Calculated properties

## Sm5Si3C (space group P63/mcm)
r2SCAN results
Sm 5d orbital occupancy per atom: 2.0
Si 3p orbital occupancy per atom: 3.1
mean energy of the filled silicon 3p states measured from the Fermi level: -1.49 eV
C 2p orbital occupancy per atom: 3.2
mean energy of the filled carbon 2p states measured from the Fermi level: -1.46 eV

## V2Rh5Ir (space group Amm2)
r2SCAN results
G-modulus: 149 GPa
E-modulus: 382 GPa
Poisson's ratio: 0.28
mass density: 12.5 g/cm^3
bulk modulus (K): 290 GPa
universal anisotropy index (5G_V/GR + KV/KR − 6): 0.18

## Ag2Au2Zn5 (space group C2/m)
r2SCAN results
real dielectric function ε1(633 nm): -19
ε″(633 nm): 15

## C8H12ClN3O (space group P-1)
r2SCAN+rVV10 results
bulk modulus B0: 17 GPa

## Cs6Fe2O5 (space group C2/m)
r2SCAN+U+rVV10 results
B/G: 2.95
longitudinal elastic wave velocity (vl): 3.12 km/s
transverse wave speed cT: 1.51 km/s
average acoustic velocity: 1.69 km/s
θ_Debye: 172 K
minimum lattice thermal conductivity: 0.40 W/m-K

## Ta2GeC (space group R3m)
r2SCAN results
remark: metallic, and in good metals electrons carry most of the heat
B/G: 1.98
longitudinal elastic wave velocity (vl): 5.39 km/s
transverse wave speed cT: 2.96 km/s
average acoustic velocity: 3.30 km/s
θ_Debye: 407 K
minimum lattice thermal conductivity: 1.1 W/m-K

## Tl2HgReCl8 (space group P-1)
r2SCAN+rVV10 results
n-type DOS effective mass: 7.5 m₀
CB effective density of states at 300 K: 5.1e+20 per cm³
E(next same-spin CB) − E(lowest CB): 0.01 eV
hole mass: 3.7 m₀
m*_DOS,h: 6.1 m₀
Nv at 300 K: 3.8e+20 per cm³

## RbLiSiF6 (space group P312)
r2SCAN results
average atomic basin volume of rubidium from Bader analysis: 26.4 Å³
average atomic basin volume of lithium from Bader analysis: 3.0 Å³
average atomic basin volume of silicon from Bader analysis: 2.3 Å³
average atomic basin volume of fluorine from Bader analysis: 15.0 Å³

## Sc2PTe (space group P63/mmc)
r2SCAN results
Te 5p orbital occupancy per atom: 4.6
mean energy of the filled tellurium 5p states measured from the Fermi level: -3.77 eV

## Sn3AsSe2 (space group I4/mmm)
r2SCAN+rVV10 results
elastic constant C11: 107 GPa
elastic constant C12: 65.9 GPa
elastic constant C13: 14.8 GPa
elastic constant C33: 119 GPa
elastic constant C44: 14.6 GPa
elastic constant C66: 59.1 GPa

## CaLaMnFeO6 (space group Pc)
r2SCAN+U results
zz component of the Fe electric-field-gradient tensor in its principal axis system: 0.27 ×10²¹ V/m²
asymmetry parameter η of the Fe EFG tensor: 0.98

## LaAu (space group Cmcm)
r2SCAN results
La 5d projected DOS at the Fermi level (states/eV per La atom): 0.81
La 4f projected DOS at the Fermi level (states/eV per La atom): 0.10
Au 5d projected DOS at the Fermi level (states/eV per Au atom): 0.042

## ScMg4Zr (space group Pmmm)
r2SCAN results
total magnetic moment per atom: 0.17 Bohr magnetons per atom

## HfPdCuAl (space group P-6m2)
r2SCAN results
calculated band gap with SOC: 0.00 eV

## NiIrGe (space group Pnma)
r2SCAN results
Ni 3d projected DOS at the Fermi level (states/eV per Ni atom): 0.88
Ir 5d projected DOS at the Fermi level (states/eV per Ir atom): 0.62
Ge 4s projected DOS at the Fermi level (states/eV per Ge atom): 0.031
Ge 4p projected DOS at the Fermi level (states/eV per Ge atom): 0.19

## Na2LaBiO4 (space group P2/m)
r2SCAN results
average volume per atom: 15.5 Å³/atom

## Ni2In-type MnCoSi
r2SCAN results
zz component of the Mn electric-field-gradient tensor in its principal axis system: -2.58 ×10²¹ V/m²
asymmetry parameter η of the Mn EFG tensor: 0.00
size of the Mn NMR quadrupolar coupling CQ: 20.6 MHz
maximum manganese nuclear quadrupole resonance (NQR) frequency: 6.17 MHz
zz component of the Co electric-field-gradient tensor in its principal axis system: 6.58 ×10²¹ V/m²
asymmetry parameter η of the Co EFG tensor: 0.00

## Sc2ON (space group C2/c)
r2SCAN results
elastic constant C46: -1.6 GPa

## barium copper niobate (space group C2/m)
r2SCAN results
E_hull: 0.0 meV atom⁻¹
atomization energy per atom: 6.10 eV/atom
mass density: 6.50 g/cm^3

## YScRh2 (space group P4/mmm)
r2SCAN results
worst-axis ρ0λ: 15.6 ×10⁻¹⁶ Ω m²

## Sr4Fe3O10 (space group P-1)
HSE06 results
calculated direct band gap: 0.90 eV

## Rb2TbGaSi4O12 (space group C2/c)
r2SCAN results
average volume per atom: 15.3 Å³/atom
measured: volume = 15.33 Å³/atom (293 K, diffraction)

## FeCoB (space group Fmmm)
r2SCAN results
C_abs/V of a small sphere in water (400–700 nm): 13 μm²/μm³
C_abs/V of a small sphere in water (700–1350 nm): 4.5 μm²/μm³

## CaCo(SeO4)2 (space group R-3)
r2SCAN+U shifted to the HSE06 gap results
zero-frequency electronic refractive index: 1.86
optical permittivity ε_opt: 3.46
refractive index at a wavelength of 589 nm: 1.89
optical anisotropy Δn in the long-wavelength limit: 0.053
Δn(589 nm): 0.058
Vd: 40